First-principles data

| crystal | symmetry | case | functional | cell volume per atom [A^3/atom] | experimental value |
|---|---|---|---|---|---|
| ordered Zn0.25Cd0.75Te | No. 215 | - | PET-OMAD-S (machine-learned potential) | 33 | - |
| B2 AuMg | No. 221 | - | PBE | 18 | volume = 17.48 Å³/atom (diffraction) |
| ordered NaI0.25Br0.75 | No. 221 | - | TPSS | 29 | - |
| 4H hexagonal silver | - | initially P63/mmc | r²SCAN | 17 | volume = 18.04 Å³/atom (diffraction) |
| niobium vanadium boride Nb2VB6 | No. 166 | - | LDA | 9 | - |
| TiMo3 intermetallic | No. 65 | - | r²SCAN | 16 | - |
| calcium palladium arsenide CaPd2As2 | No. 139 | - | vdW-DF | 21 | - |
| CsO3Br | No. 160 | - | PBEsol | 20 | - |